ordered Ba₀.₅Sr₁.₅LaO₃ (space group C2) was studied in vdW-DF-cx (remark: doubtful: it includes the strain energy of another functional's geometry), where its formation enthalpy equals -3.00 eV/atom.
Within PET-MAD-S 1.6+D3(BJ) (machine-learned potential), ordered W₀.₅Mo₀.₅S₀.₅SeTe₀.₅ (space group P3m1) (+1% isotropic strain within the (0001) plane) is found to have a strain energy per atom of 2.595 meV atom⁻¹ and an average in-plane stress (σxx + σyy)/2 (tensile > 0) of 1.943 GPa.
ordered Zn₀.₆Hg₀.₄S₀.₂Te₀.₈ (space group R3m) was studied in PBEsol, where its Voigt–Reuss–Hill shear modulus equals 17.38 GPa, its E_VRH equals 46.51 GPa, its C11 equals 70.90 GPa, its C12 equals 35.45 GPa, its C13 equals 32.53 GPa and its C33 equals 88.81 GPa.
BaSrHfS₄ (space group Cmmm) was studied in HSE06, where its computed electronic band gap equals 1.51 eV.
CoPd₃ (space group P4/nmm) was studied in PET-OMat-S (machine-learned potential), where its V/N equals 14.3 Å³ per atom.
Zr₆PdSe₂ (space group P-62m) (pressure: 10 GPa) was studied in LDA, where its DOS near EF (about ±0.2 eV) equals 0.570 states/eV per atom.
NiC₂N₂SeS (space group Cm) (collinear up-up-down state) was studied in rev-vdW-DF2 (remark: doubtful), where its energy measured from the state obtained with initially parallel spins equals 5.731 meV per Ni atom.
Within evGW0@r2SCAN, KAg₃ZnC₆N₆ (space group P312) is found to have a computed electronic band gap of 5.12 eV.
ordered Mg₀.₂Zn₀.₈S₀.₂Se₀.₈ (space group I-4m2) was studied in PET-OMat-S (machine-learned potential), where its Voigt–Reuss–Hill shear modulus equals 24.96 GPa, its E_VRH equals 65.07 GPa, its C11 equals 95.94 GPa, its C12 equals 24.63 GPa, its C13 equals 44.51 GPa and its C33 equals 77.63 GPa.
Within PET-OMat-S (machine-learned potential), CoAl₂ (space group I4/mmm) is found to have a V/N of 12.9 Å³ per atom.
Within v2-sregTM, Hf₂CAs (space group P6₃/mmc) (+1% isotropic strain within the (0001) plane) is found to have a DOS near EF (about ±0.2 eV) of 0.440 states/eV per atom.
C5H4N2S2 (space group P21/m) was studied in rVV10, where its computed electronic band gap equals 0.44 eV.
Measurements on TaCo2 (Fd-3m) find a volume of 12.59 Å³/atom (diffraction). TaCo₂ (space group I4/mmm) was studied in PBEsol, where its V/N equals 12.7 Å³ per atom.
SnPb₄S₂Te₃ (space group I4mm) (-0.8% isotropic strain within the (001) plane) was studied in PBEsol, where its strain energy per atom equals 1.691 meV atom⁻¹ and its average in-plane stress (σxx + σyy)/2 (tensile > 0) equals -1.119 GPa.
Within GW (G0W0@PBE), AlGaN2 (space group P3m1) (+2.4% uniaxial strain along [0001], other dimensions held) is found to have a computed smallest valence-to-conduction band gap at the same k-point of 3.986 eV.
Mg2SeS (space group P-4m2) (-3% uniaxial strain along [100]) was studied in LDA, where its V/N equals 23.7 Å³ per atom.